HgCdBeSe3 in Cm
functional: PET-OMAD-S+D3(BJ) (machine-learned potential)
atomic volume: 23.1 Å³ per atom

anatase TiO2, uniaxially strained by +1.5% along [110]
functional: GGA-PBEsol
atomic volume: 11.4 Å³ per atom
experimental value: unstrained TiO2 (I41/amd): volume = 11.36 Å³/atom (diffraction)

LiCsTe in Pnma
functional: PET-OMat-S (machine-learned potential)
atomic volume: 41.1 Å³ per atom

HgF in I4/mmm
functional: LDA
remark: doubtful: it relaxed to a cell whose proportions differ from the given one's by over 8%
atomic volume: 16.1 Å³ per atom
experimental value: volume = 18.25 Å³/atom (diffraction)

2H-CuYO2, (10-10) biaxial strain, ε = -1.6%
functional: r²SCAN
atomic volume: 15.1 Å³ per atom

LaCsSe2 in R-3m
functional: r²SCAN
atomic volume: 36.5 Å³ per atom

In2Sr2O2Te3 in C2/m
functional: HISS
atomic volume: 25.9 Å³ per atom

Heusler AlCo2Ti, uniaxially strained by +1% along [110]
functional: r²SCAN
atomic volume: 12.3 Å³ per atom

Hg4SiGe3Se4 in Cm
functional: GGA-PBEsol
atomic volume: 23.9 Å³ per atom

La3Si2N3O4 in I-4m2
functional: r²SCAN
atomic volume: 11.9 Å³ per atom

CVMo in P2/m
functional: PET-OMat-S (machine-learned potential)
atomic volume: 11.8 Å³ per atom

SnAg2MgS4 in I-4
functional: r²SCAN+D3(BJ)
atomic volume: 23.5 Å³ per atom

Ga3TlO4Cl4 in Fmm2
functional: r²SCAN+D3(BJ)
atomic volume: 17.2 Å³ per atom

α-TeO2 in P41212
functional: r²SCAN+rVV10
atomic volume: 14.6 Å³ per atom
experimental value: volume = 14.70 Å³/atom (diffraction)

La4SnGe3 in Cm, -2% biaxial strain in the (010) plane
functional: HSE12s
atomic volume: 27.6 Å³ per atom

Al2NP in P3m1, at 3 GPa
functional: LDA
atomic volume: 14.4 Å³ per atom

Se5S3 in P1
functional: LDA
remark: doubtful: it relaxed to a cell whose proportions differ from the given one's by over 8%
atomic volume: 24.4 Å³ per atom

Zn3AuPd2 in P4/mmm, under an applied pressure of 2.5 GPa
functional: LAK
atomic volume: 15.3 Å³ per atom

BiTa5 in Cmmm
functional: SevenNet-l3i5 (machine-learned potential)
remark: doubtful: it relaxed to a cell whose proportions differ from the given one's by over 8%
atomic volume: 19.2 Å³ per atom

MnAl in P4/mmm
functional: GGA-PBEsol
atomic volume: 12.4 Å³ per atom

VNi2PO7 in Cm
functional: r²SCAN
atomic volume: 11.0 Å³ per atom

Pb3CdSe4 in R-3m
functional: PET-MAD-S 1.6 (machine-learned potential)
atomic volume: 27.8 Å³ per atom

In4NPAs2 in P3m1
functional: GFN1-xTB (tight binding)
atomic volume: 24.6 Å³ per atom

Sc6AgAuIn4 in I4/mmm
functional: GGA-PBEsol
atomic volume: 20.8 Å³ per atom

AuYGe in P63mc
functional: MACE-MPA-0 (machine-learned potential)
atomic volume: 21.3 Å³ per atom
experimental value: volume = 20.52 Å³/atom (diffraction)

Ba2OPo in P4/nmm
functional: HSE
atomic volume: 33.2 Å³ per atom

Rb3HCl2 in P-3m1
functional: PET-MAD-S 1.6+D3(BJ) (machine-learned potential)
atomic volume: 32.4 Å³ per atom

Sr2Ga3Al in P-6m2
functional: LDA
atomic volume: 24.8 Å³ per atom

B2NAs in Pmn21
functional: GGA-PBEsol
atomic volume: 9.4 Å³ per atom

Y2Rh4GaB3C2 in Amm2
functional: r²SCAN
atomic volume: 13.4 Å³ per atom

Al2Ag3La in P6/mmm
functional: HSE12s+SOC
atomic volume: 20.6 Å³ per atom
experimental value: volume = 20.21 Å³/atom (diffraction)

AlAgMg2Se4 in I-42m
functional: BEEF-vdW
atomic volume: 26.5 Å³ per atom